Calculated properties

| formula | space group | system | method | cell volume per atom [Å³/atom] | expt. |
|---|---|---|---|---|---|
| orthorhombic Ti₆Nb₃NiPd₂ | Cmmm | - | MACE-MPA-0 (machine-learned potential) | 16.4 | - |
| stannite copper manganese tin sulfide | I4̄2m | - | DFT (PBEsol) | 19.6 | - |
| trigonal Fe₇Al₂ | P3̄m1 | biaxially strained by +3.6% in the (0001) plane | HSE12s | 14.3 | - |
| Ba2PtCuSb2 | P-6m2 | - | DFT (r2SCAN) | 29.6 | - |
| rhombohedral Cs₂K₂ZnP₂ | R3̄m | biaxially strained by +1.5% in the (112̄0) plane | DFT (PBEsol) | 37.9 | - |
| rhombohedral Al₅PBi₂Sb₂ | R3m | biaxially strained by +1.6% in the (0001) plane | PET-OMat-S (machine-learned potential) | 30.1 | - |
| rhombohedral nickel metasilicate | R3̄ | - | hybrid DFT (HSE06) | 8.7 | - |
| orthorhombic Ca₂CdS₃ | Immm | - | r2SCAN+D3(BJ)-ATM | 23.1 | - |
| orthorhombic hafnium(IV) sulfide | Pca2₁ | - | MACE-MPA-0 (machine-learned potential) | 19.8 | - |
| cubic MgHfPtZn | F4̄3m | P = 10 GPa | optPBE-vdW | 16.2 | - |
| orthorhombic CsNaMg₂SbAs | Imm2 | - | DFT (LDA) | 29.8 | - |
| monoclinic Mg₂Zn₂SnSiO₈ | C2/m | - | DFT (r2SCAN) | 10.5 | - |
| Ge7S2Se2Te3 | R-3m | - | DFT (r2SCAN) | 23.3 | - |
| MoPt2-type VPt₂ | Immm | biaxially strained by -1.5% in the (010) plane | SG4 | 14.0 | unstrained VPt2 (Immm): volume 14.39 Å³/atom (diffraction) |
| hexagonal Sc₃ZnAl₃Si₂ | P6̄2m | - | DFT (r2SCAN) | 17.1 | - |
| triclinic GaBr₂I | P1̄ | - | r2SCAN+rVV10 | 34.7 | - |
| InGa3Sb3As | P3m1 | - | BEEF-vdW | 30.7 | - |
| B2 MgLa | Pm3̄m | - | hybrid DFT (HSE06) | 31.6 | volume 31.05 Å³/atom (diffraction) |
| monoclinic Ca₂In₃GaTe₈ | Pm | biaxially strained by +3.6% in the (010) plane | DFT (PBEsol) | 34.0 | - |
| tetragonal Cs₂ThBr₅I | I4mm | uniaxial strain ε = +1.6% along [100] | PET-MAD-S 1.6 (machine-learned potential) | 41.6 | - |
| cubic Y₆In₂O | Fm3̄m | - | DFT (LDA) | 23.4 | - |
| tetragonal TaW₇ | P4/mmm | - | GFN1-xTB (tight binding) | 16.6 | - |
| monoclinic GaAl₃P₃Sb | Cm | P = 4 GPa | DFT (LDA) | 20.8 | - |
| tetragonal Zn₃SeTe₂ | P4̄m2 | - | PET-MAD-S 1.6 (machine-learned potential) | 26.5 | - |